Simulation summary

PET-MAD-S 1.6 (machine-learned potential) gives InScN2 (space group Pmmn) a formation energy of -1.07 eV/atom.
r2SCAN+rVV10 predicts that cubic Na<sub>3</sub>Bi (sodium bismuthide) (space group Fm-3m) (remark: doubtful: it includes the strain energy of another functional's geometry) has a formation energy of -0.49 eV/atom. As measured, Na3Bi (P63/mmc) has a formation enthalpy of -180 kJ/mol, or -0.46 eV/atom (powder, experimental enthalpy quoted from thermochemical tables).
r2SCAN gives a sheet of W4SeS7 (space group R3m) (1 layer) (remark: doubtful: it includes the strain energy of another functional's geometry) a formation energy of -0.88 eV/atom.
SevenNet-0 (machine-learned potential) gives monoclinic Li<sub>4</sub>Mg<sub>2</sub>Ag<sub>8</sub>ZnCd (space group P2/m) a formation energy of -0.22 eV/atom.
PET-OMAD-S (machine-learned potential) predicts that orthorhombic Mg<sub>3</sub>CuAg<sub>4</sub> (space group C222) has a formation energy of -0.14 eV/atom.
MACE-MPA-0 (machine-learned potential) predicts that orthorhombic Pb<sub>3</sub>S<sub>2</sub>Se (space group Immm) has a formation energy of -0.55 eV/atom.
PET-MAD-S 1.6 (machine-learned potential) predicts that hexagonal ZrRuV (space group P-62m) has a formation energy of -0.17 eV/atom.
PBEsol gives monoclinic Ti<sub>2</sub>WSi<sub>2</sub>Ge<sub>4</sub> (space group C2) a formation energy of -0.43 eV/atom.
MACE-MPA-0 (machine-learned potential) predicts that MgCdTi2O6 (space group R3) has a formation energy of -2.73 eV/atom.
PBE predicts that GaScAl2N4 (space group Pm) has a formation energy of -1.17 eV/atom.
PBE predicts that Ta2NbC3 (space group C2/m) (remark: doubtful: it includes the strain energy of another functional's geometry) has a formation energy of -0.67 eV/atom.
PET-OMAD-S (machine-learned potential) gives monoclinic CdZn<sub>5</sub>Te<sub>2</sub>SSe<sub>3</sub> (space group Cm) a formation energy of -0.56 eV/atom.
r2SCAN predicts that rhombohedral Pd<sub>6</sub>Te<sub>5</sub>Se (space group R32) (remark: doubtful: it includes the strain energy of another functional's geometry) has a formation energy of -0.33 eV/atom.
PET-MAD-S 1.6 (machine-learned potential) predicts that monoclinic AgPS<sub>3</sub> (space group C2/m) has a formation energy of -0.27 eV/atom.
MACE-MPA-0 (machine-learned potential) predicts that cubic Ge<sub>4</sub>TeS<sub>3</sub> (space group Pm-3m) has a formation energy of -0.12 eV/atom.
PET-OMat-S+D3(BJ) (machine-learned potential) gives an ultrathin sheet of monoclinic AgCuI<sub>2</sub> (space group P2<sub>1</sub>/m) (thickness 1 layer) a formation energy of -0.23 eV/atom.